Simulation summary

trigonal silver phosphate [P3̄m1, #164]
functional: r2SCAN
shear modulus of elasticity: 18 GPa
Young's modulus: 50 GPa

orthorhombic Sr₃SiS₄ [Pmmm, #47]
functional: r2SCAN
ρ: 3.40 g cm⁻³
ΔE vs. competing phases: 318 meV per atom
atomisation energy per atom: 4.44 eV atom⁻¹

CrF3 [R-3c]
functional: r²SCAN+rVV10
calculated direct band gap: 3.05 eV

rhombohedral Mn₆Co₆Ga₃Ge [R3m, #160]
functional: r2SCAN
ρ: 8.30 g cm⁻³
ΔE vs. competing phases: 28 meV per atom
atomisation energy per atom: 4.00 eV atom⁻¹
DOS(E_F): 0.34 per eV per atom

LaBi2O4Br [P21/c]
functional: HSE06
calculated band gap: 3.21 eV

GaOF [P41212]
functional: optB86b-vdW
formation energy: -2.29 eV atom⁻¹

Ga4NbO8 [C2/m]
functional: r2SCAN
volume: 11.5 Å³/atom

monoclinic C₃N₃F₃ [C2/c, #15]
functional: GW (G0W0 from r²SCAN)
calculated band gap: 8.93 eV

tetragonal CaCuF₄ [I4/mcm, #140], element: Cu
functional: r²SCAN+U+V (U and V by linear response)
maximum local magnetic moment (r2SCAN+U+V): 0.80 μB

rhombohedral Sc₂HfN₂ [R3̄m, #166]
functional: r2SCAN
formation energy: -1.68 eV atom⁻¹

tetragonal MnCo₄Ge₆ [I4̄2m, #121]
functional: r2SCAN
remark: the magnetic order is undecided
magnetization M: 0.45 Bohr magnetons per atom

cubic perovskite BaMoO3 [Pm-3m], element: O, hole: whole
functional: r²SCAN, with a whole hole
σ_abs at the first O K-edge XAS peak (FCH): 0.276 Mb

rock-salt tin telluride
functional: r2SCAN
shear modulus of elasticity: 31 GPa
Young's modulus: 75.3 GPa
experiment: shear modulus 20.8 GPa (isotropic average of measured elastic constants), Young's modulus 51.2 GPa (ultrasonic pulse echo)

Ca2ZnN [Cmcm]
functional: PBEsol
ρ: 3.35 g cm⁻³
ΔE vs. competing phases: 63 meV per atom
DOS(E_F): 0.40 per eV per atom

κ-Co₃AlC
functional: r2SCAN
B_0: 224 GPa

monoclinic Ba₂GaGeN [P2₁/m, #11]
functional: r2SCAN
formation energy: -0.76 eV atom⁻¹

orthorhombic Zr₂Ni₃Ga₅ [Cmc2₁, #36]
functional: r2SCAN
volume: 14.9 Å³/atom

monoclinic lithium orthoantimonate [P2/c, #13]
functional: r2SCAN
magnetization M: 0.00 Bohr magnetons per atom

monoclinic VCoIr [P2₁/m, #11]
functional: r2SCAN
ρ: 13.05 g cm⁻³
ΔE vs. competing phases: 130 meV per atom
atomisation energy per atom: 5.78 eV atom⁻¹
DOS(E_F): 0.86 per eV per atom

tetragonal RuIn₃ [P4₂/mnm, #136]
functional: HSE06
calculated direct band gap: 1.08 eV
calculated SOC-corrected band gap: 0.56 eV

orthorhombic NaBaAlH₆ [Pnma, #62]
functional: r2SCAN
average energy required to remove all H₂: 1.05 eV per molecule
theoretical gravimetric H₂ release capacity: 3.13 %

trigonal CsPr(TeO₃)₂ [P3̄m1, #164]
functional: r²SCAN+rVV10
ρ: 4.03 g cm⁻³

Ta2Be17 [R-3m]
functional: r2SCAN
B_0: 148 GPa

VCr2C2 [Cmcm]
functional: PBEsol
shear modulus of elasticity: 120 GPa
Young's modulus: 319 GPa